Task: estimate the HSE06 hybrid DFT result for orthorhombic tridymite (SiO2) [C2221] (+2% biaxial strain in the (001) plane).
Answer: calculated energy band gap 7.2 eV
As measured, SiO2 (P3221) has an optical gap of 8.5 eV (the onset of absorption, not the exciton's peak, at 80 K, by optical absorption, on a single crystal).

Q: What does DFT (PBEsol) give for TiRuO4 [P21/c] (at 2.5 GPa)?
A: The calculated energy band gap is 0.0 eV.

Q: What does HSE06 hybrid DFT give for trigonal GeSi<sub>2</sub> [P3m1, trigonal] (-2.4% biaxial strain parallel to (11-20))?
A: The calculated energy band gap is 0.6 eV.

Q: What does DFT (PBEsol) give for zinc-blende ZnSe [F-43m]?
A: The calculated energy band gap is 1.2 eV.
When ZnSe (F-43m) is measured, the band gap is 2.58 eV (sphalerite, at Γ).

Task: estimate the MS2 result for 1T-titanium(IV) selenide (6 GPa).
Answer: calculated energy band gap 0.0 eV
As measured, TiSe2 (1T, normal state (1x1x1), P-3m1) at ambient pressure has a band gap of 0.07 eV (300 K, earlier equilibrium experiments).

Q: What does DFT (PBE) give for trigonal ordered Mg<sub>0.5</sub>Cd<sub>0.5</sub>S [P3m1, trigonal] (uniaxial strain ε = +4.5% along [11-20])?
A: The calculated energy band gap is 1.8 eV.

Q: What does HSE06@PBE give for AsCl3 [P212121]?
A: The calculated energy band gap is 4.9 eV.

Q: What does PBE+D4 give for trigonal silver copper chloride (AgCuCl<sub>2</sub>) [P3m1, trigonal] (6 GPa)?
A: The calculated energy band gap is 0.5 eV.

Task: estimate the DFT (PBE) result for trigonal ordered Cd<sub>0.5</sub>Zn<sub>0.5</sub>Se [P3m1, trigonal].
Answer: calculated energy band gap 0.6 eV
In the lab, Cd0.5Zn0.5Se (alloy, F-43m) shows a band gap of 2.1 eV (experimental value quoted from Adachi's 2009 compilation).

Task: estimate the DFT (PBEsol) result for orthorhombic vanadium cobalt silicide (VCoSi) [Amm2, orthorhombic] (-1.5% biaxial strain parallel to (001)).
Answer: calculated energy band gap 0.0 eV

Task: estimate the revPBE result for rock-salt AgCl [Fm-3m].
Answer: calculated energy band gap 1.0 eV
Experimentally, it has a band gap of 3.3 eV (face-centred cubic).

Task: estimate the HSE06@PBE result for monoclinic AlB<sub>5</sub>N<sub>4</sub>P<sub>2</sub> [Cm, monoclinic].
Answer: calculated energy band gap 1.4 eV

Q: What does DFT-LDA give for trigonal TiSiC<sub>2</sub> [P3m1, trigonal]?
A: The calculated energy band gap is 1.1 eV.

Q: What does HSE06 hybrid DFT give for ReTe2 [P63/mmc]?
A: The calculated energy band gap is 0.0 eV.

Task: estimate the PBEsol0 result for orthorhombic ordered Ge<sub>0.375</sub>Si<sub>0.625</sub> [Amm2, orthorhombic] ((001)-plane biaxial strain: +4.5%, cell clamped out of plane).
Answer: calculated energy band gap 1.3 eV

Q: What does HSE06@PBE give for In4Ga2P3As3 [Cm] (-0.5% biaxial strain in the (001) plane)?
A: The calculated energy band gap is 1.0 eV.